First-principles data

KPd(SO4)2 [C2/m] by r2SCAN shifted to the HSE06 gap → refractive index at 589 nm in a direction 39° from the a axis 1.85, refractive index n for 589 nm light polarised at 36° to the c axis 2.06, refractive index at 589 nm for light polarized along b 2.09
CrPd12Bi3 [P4/mmm] by DFT-r2SCAN → shortest Cr–Pd bond length 2.77 Å, closest Pd–Pd contact distance 2.77 Å, shortest Pd–Bi bond length 2.82 Å
C4H9ClO2S [P2_1/c] by r2SCAN+rVV10 → bulk modulus B 13 GPa
Ir3Ga2B [Pmm2] by DFT-r2SCAN → shortest Ir–B bond length 2.18 Å, shortest Ir–Ga bond length 2.58 Å
2H-tungsten(IV) selenide [P6_3/mmc] by r2SCAN+rVV10 → C11 204 GPa, C12 42.6 GPa, C13 11.2 GPa, C33 49.2 GPa, C44 16.2 GPa [experiment: WSe2 (2H, P63/mmc): C33 = 52.1 GPa (few layers, 300 K, Raman spectroscopy with linear chain analysis), C44 = 18.6 GPa (few layers, 300 K, Raman spectroscopy with linear chain analysis)]
Sc8OsAg2 [C2/m] by DFT-r2SCAN → mean atoms-in-molecules (AIM) charge on Sc 1.29 e, mean atoms-in-molecules (AIM) charge on Os -4.27 e, mean atoms-in-molecules (AIM) charge on Ag -3.01 e
Tl2PaBr4Cl2 [C2/m] by r2SCAN+rVV10 → mean atoms-in-molecules (AIM) charge on Tl 0.75 e, mean atoms-in-molecules (AIM) charge on Pa 2.35 e, mean atoms-in-molecules (AIM) charge on Br -0.63 e, mean atoms-in-molecules (AIM) charge on Cl -0.67 e
C18H34N4NiO14 [P-1] by r2SCAN+rVV10 → atomic volume 9 Å³ per atom
TiVW2 [F-43m] by DFT-r2SCAN → magnitude of the V spin magnetic moment with spin-orbit coupling 1.30 μ_B
Sc13Sn2 [P-1] by DFT-r2SCAN → total magnetic moment per atom 0.0 μB per atom
Cr2MnCo [F-43m] by DFT-r2SCAN → N(EF) 0.78 per eV per atom
Ca3Cu3Ag [C2/m] by DFT-r2SCAN → ρλ figure of merit along the worst transport axis 23.1 ×10⁻¹⁶ Ω m²
BaRh2In5 [Immm] by DFT-r2SCAN → plasma energy ħω_p 4.26 eV, rms electron group velocity at EF 5.83 ×10⁵ m/s, resistivity–mean free path product (ρλ) 16.3 ×10⁻¹⁶ Ω m², minimum plasma energy ħω_p 3.60 eV, max. plasma freq. 5.00 eV, product of bulk resistivity and mean free path (ρ0λ) along the optimal axis 12.3 ×10⁻¹⁶ Ω m²
Sc2TiCo5B2 [P4/mbm] by DFT-r2SCAN → C11 330 GPa, C12 95.1 GPa, C13 104 GPa, C33 339 GPa, C44 128 GPa, C66 127 GPa
YTeO4F [C2/m] by DFT-r2SCAN → average Bader volume per Y atom 12.0 Å^3, average Bader volume per Te atom 12.9 Å^3, average Bader volume per O atom 16.9 Å^3, average Bader volume per F atom 15.9 Å^3
Sr2ZnIn2 [C2/m] by DFT-r2SCAN → enthalpy of formation -0.5 eV atom⁻¹
C16H24CaN6O10S4 [P-1] by DFT-HSE06 → calculated band gap Eg 3.6 eV
ZnSiN2 [I-42d] by DFT-r2SCAN → inverse volume compressibility 217 GPa
C5H8F4N2O [C2/c] by r2SCAN+rVV10 → conduction-band effective mass 13° off the bc-plane normal 1.4 m0, effective electron mass at 13° to the c direction 9.7 m0, b-axis electron effective mass 12 m0
CaMg4Zn [Pmma] by DFT-r2SCAN → energy width ΔE of the hyperbolic window 0.00 eV, mean imaginary part of the interband dielectric function from 800 to 2500 nm 44
NbNi2Cu [Pmmn] by DFT-r2SCAN → calculated band gap Eg 0.0 eV
Ba3InAs3 [Cmce] by r2SCAN+rVV10 → band center ε_4s − E_VBM of occupied As states -9.43 eV, per-atom electron population of the occupied As(4p) states 4.6, band center ε_4p − E_VBM of occupied As states -1.21 eV
HfTi2Zn3 [P-3m1] by DFT-r2SCAN → electric field gradient (EFG) Vzz at hafnium nuclei -2.01 ×10²¹ V/m², asymmetry parameter of the electric field gradient at Hf 0.00, Hf quadrupolar coupling magnitude 163 MHz, highest nuclear quadrupole resonance frequency of hafnium 35.0 MHz, electric field gradient (EFG) Vzz at titanium nuclei 0.20 ×10²¹ V/m², asymmetry parameter of the electric field gradient at Ti 0.00
Sc2Zn5Al [Amm2] by DFT-r2SCAN → real dielectric function ε1(633 nm) -8.6, optical dielectric constant (imaginary part, 633 nm) 18
RbAgThSe3 [Cmcm] by r2SCAN+rVV10 → electron effective mass along a 0.67 m0, b-axis electron effective mass 1.3 m0, electron effective mass along the c axis 2.8 m0
Na3Sr2OsO6 [C2/m] by DFT-r2SCAN → mean combined spin moment of each Os atom and the polarization it induces 3 μ_B
Ti2Pd3Sn [P-3m1] by DFT-r2SCAN → C11 230 GPa, C12 140 GPa, C13 106 GPa, C33 210 GPa, C44 16.6 GPa, C14 22.3 GPa
Ta5Nb [Cmmm] by DFT-r2SCAN → atomic volume 18 Å³ per atom
Ac5Bi2O10Cl [C2/m] by DFT-r2SCAN → Cl quadrupolar coupling magnitude 4.79 MHz, highest nuclear quadrupole resonance frequency of chlorine 2.40 MHz
Mg2HfRh5B2 [P4/mbm] by DFT-r2SCAN → absorptive part of the interband relative permittivity at 3 eV 13, absorptive part of the interband relative permittivity at 5 eV 10
La4NSe2S [P2/m] by r2SCAN+rVV10 → plasma energy ħω_p 2.85 eV, rms electron group velocity at EF 4.17 ×10⁵ m/s, resistivity–mean free path product (ρλ) 27.5 ×10⁻¹⁶ Ω m², minimum plasma energy ħω_p 2.39 eV, max. plasma freq. 3.16 eV, product of bulk resistivity and mean free path (ρ0λ) along the optimal axis 23.3 ×10⁻¹⁶ Ω m²
Rb3TiCl4F2 [I4/mmm] by r2SCAN+U+rVV10 → convex hull distance ΔE_hull 20 meV/atom, D_calc 2.93 g/cm3